- CaBi₂SnO₆ (R3): HSE06+BSE lowest direct exciton binding energy 0.413 eV, energy of the lowest optically active exciton 3.897 eV, refractive index at 589 nm including excitonic effects 2.568
- ZrTe (Fm-3m): r²SCAN density of states within about 0.2 eV of the Fermi energy 1.016 states/eV per atom, avg. Fermi velocity vF 5.923 10⁵ m/s, E − E(P-6m2) 429.7 meV per atom
- K₂S₂O₅ (P2₁/m), -1.5% isotropic strain within the (001) plane: HSE06 lattice constant a 6.889 Å, length of lattice vector b 6.102 Å, lattice constant c 7.872 Å, D_calc 2.268 g/cc, ⟨dNN⟩ 1.758 Å, shortest bond length from K to its first coordination sphere 2.688 Å [expt.: K2S2O5 (P21/m): a = 6.921, b = 6.16, c = 7.537 Å (single crystal, 298 K, single-crystal X-ray diffraction, on the paper's own axes); unstrained K2S2O5 (P21/m): density = 2.3 g/cm³ (298 K)]
- Ga₄PAsSb₂ (Pmm2): PBEsol+D4+SOC elastic Debye temperature θD 300.6 K
- CsInO₂ (R-3m): r2SCAN+D4 formation enthalpy -1.67 eV/atom
- PtS (P4₂/m), ε_[110] = -3%, uniaxial: r²SCAN lattice constant c 6.669 Å, D_calc 11.08 g/cc, ⟨dNN⟩ 2.320 Å, shortest bond length from S to its first coordination sphere 2.297 Å, maximum first-shell bond length around sulfur 2.353 Å, mean ε_trans 1.013 % [expt.: unstrained PtS (P42/mmc): density = 10.25 g/cm³]
- Hf₂Rh (P-3m1): optB88-vdW average volume per atom 18.4 Å^3/atom
- Zr₄Ta₄Se₃S (I4mm): MACE-MPA-0 (machine-learned potential) (remark: doubtful: it includes the strain energy of another functional's geometry) formation enthalpy -0.85 eV/atom
- La₃SbBi₂ (P-3m1): HSE06 elastic tensor component C33 80.01 GPa, elastic tensor component C44 44.54 GPa, ν_VRH 0.254, longitudinal wave velocity of the polycrystalline aggregate 3.578 km s⁻¹, aggregate shear-wave velocity VS 2.056 km s⁻¹, elastic Debye temperature θD 206.0 K
- LaC₈ (P6/mmm): MACE-MPA-0 (machine-learned potential) lowest optical phonon frequency at Γ (imaginary shown as negative) 108.0 cm^-1
- BSe (P-3m1): r2SCAN+D3(BJ) lowest optical phonon frequency at Γ (imaginary shown as negative) 132.1 cm^-1, Tr(κL)/3 at 300 K 75.83 W m⁻¹ K⁻¹, phonon thermal conductivity perpendicular to the c-axis at 300 K 111.5 W m⁻¹ K⁻¹, average κL at 300 K (isotopically pure) 152.0 W m⁻¹ K⁻¹
- Ba₂CaLaSb₂ (P-4m2): HISS (remark: without LO-TO splitting) ω_max(Γ) 172 cm^-1
- LiI (P-3m1), ε_[1-100] = -1%, uniaxial: vdW-DF2 (remark: without LO-TO splitting) ω_max(Γ) 280 cm^-1 [expt.: LiI (Fm-3m): highest zone-centre phonon = 144 cm⁻¹ (film, far-infrared transmission)]
- Sr2AgZn (Fm-3m): LDA bulk elastic modulus 36 GPa
- SiP (P-3m1), +0.5% isotropic strain within the (0001) plane: rev-vdW-DF2 (remark: without LO-TO splitting) ω_max(Γ) 541 cm^-1 [expt.: unstrained SiP (Cmc21): highest zone-centre phonon = 554 cm⁻¹ (polarised Raman)]
- Rb2PdH6 (Fm-3m), -1.6% uniaxial strain along [110]: PBEsol+DMFT maximum dynamically screened moment of a d shell in the paramagnetic state 0.000 μ_B, maximum equal-time d-shell moment 0.836 μ_B